First-principles data

KLiAu2S2 [Amm2], (001) biaxial strain, ε = -0.8% | r2SCAN+D3(BJ)-ATM (remark: without LO-TO splitting) | highest zone-center phonon frequency: 340 cm⁻¹
boron nitride [P-6m2], WC-type starting geometry | DFT (r2SCAN) | density of states within about 0.2 eV of the Fermi level: 0.209 states/eV per atom | mean Fermi velocity: 9.170 10⁵ m/s
WCrO6, freestanding sheet, at the lattice parameters of WMoO6 | DFT-PBEsol (remark: doubtful) | mean distance to the nearest neighbour: 1.769 Å | height between the outermost atoms: 6.055 Å | mean distance from the Cr site to its first shell of neighbours: 1.556 Å
SnSSe, freestanding sheet, strained -1.2% along both in-plane axes | rev-vdW-DF2 | lowest optical phonon at the zone centre (negative if imaginary): 128.5 cm⁻¹
Cd2Hg2S3Te [P3m1] | DFT-PBE (remark: doubtful) | elastic constant C44: 12.17 GPa | Poisson's ratio (Hill average): 0.379 | longitudinal speed of sound in a polycrystal: 3.168 km/s | transverse speed of sound in a polycrystal: 1.399 km/s | elastic Debye temperature: 153.2 K
tantalum metal [Im-3m] | DFT-PBE | volume: 18.3 Å³ per atom [experimental value: volume = 18.06 Å³/atom (diffraction)]
marcasite-type FeSe2 [Pnnm], +1.5% uniaxial strain along [001] | DFT (LDA) (remark: doubtful) | volume: 15.8 Å³ per atom [experimental value: unstrained FeSe2 (Pnnm): volume = 16.48 Å³/atom (50 K, diffraction)]
CoNiAl2 [P4/mmm], under 4 GPa pressure | DFT (LDA) (remark: without LO-TO splitting) | highest zone-center phonon frequency: 410 cm⁻¹
SrMgS2 [P4/mmm] | hybrid DFT (HSE06) | calculated smallest direct gap: 2.522 eV
rutile germanium oxide [P42/mnm], under 4 GPa pressure | DFT-PBEsol | volume: 9.3 Å³ per atom [experimental value: GeO2 (P42/mnm) at ambient pressure: volume = 9.21 Å³/atom (diffraction)]
ordered Cd0.5Hg0.5Cl2 [C2/m] | PBE+D3(BJ) (remark: without LO-TO splitting) | highest zone-center phonon frequency: 217 cm⁻¹
Co2Pd4Ge2Si [Pm], at the lattice parameters of Pt2Pd4Ge2Si | DFT-PBEsol | net magnetic moment: 0.20 μB per atom